crystal, symmetry, case, method, calculated bandgap [eV], experiment
intermetallic MgZrNi₂, No. 225, -, r²SCAN-L, 0.00, -
potassium gallium fluoride (KGa₂F₇), No. 65, -, DFT-r2SCAN, 5.09, -
KMgAgTe2, I-4m2, -, evGW@r²SCAN, 2.83, -
SrMoF6, I4/m, -1% uniaxial strain along [110], DFT-HSE06, 2.23, -
InSbGeTe4, R3m, -1% biaxial strain in the (0001) plane, TASK, 0.30, -
silver copper iron oxide (AgCuFe₂O₄), No. 187, -, optB88-vdW, 0.00, -
intermetallic Zr₃IrAu₂Zn₃, No. 189, lattice fixed to that of Zr₃IrNi₂Zn₃, DFT-HSE06, 0.00, -
LiRuO3, P21/m, -, DFT (LDA), 0.00, -
C₄N₆, No. 64, -, HSE06+D3(BJ), 3.07, -
pyrite-type magnesium fluoride, -, at 2 GPa, DD-r²SCANH, 13.41, MgF2 (P42/mnm) at ambient pressure: band gap 12.0 eV
BeZn₂OTe₂, No. 186, -, PBE0, 1.08, -
intermetallic MgZrIrAl, No. 216, -, GW (G₀W₀@PBE), 1.32, -
intermetallic SrCaZnGa, No. 38, -, DFT-HSE06, 0.00, -
Li2TlSbBr6, R-3, -, optB88-vdW, 2.37, -
Ca2Au2PSb, P3m1, at 3 GPa, DFT-PBEsol, 0.00, -
CrSe2, P-3m1, -, DFT (LDA), 0.00, "CrSe2 (1H (trigonal prismatic) monolayer, P63/mmc): band gap 0.75 eV (monolayer, film, nanostructure, scanning tunneling spectroscopy)"
magnesium zirconium nitride (MgZrN₂), No. 166, -, B3PW91, 2.50, -
intermetallic TaNbRh₂In, No. 63, -, DFT (LDA), 0.00, -
zinc hafnium oxide (ZnHfO₃), No. 148, -, DFT-HSE06, 5.75, -
magnesium nitride, No. 194, -, r²SCAN50, 5.30, Mg3N2 (Ia-3): band gap 2.8 eV
RuIrGa2, Fm-3m, -, HISS, 0.00, -
Sr₂Au₄ZnAgAl₄, No. 12, at 2 GPa, DFT-r2SCAN, 0.00, -
intermetallic VRhSn, No. 216, lattice fixed to that of TaRhSn, B1WC, 1.31, -
orthorhombic magnesium silicon nitride, -, -, LMBJ, 5.58, band gap 5.6 eV (X-ray emission and absorption)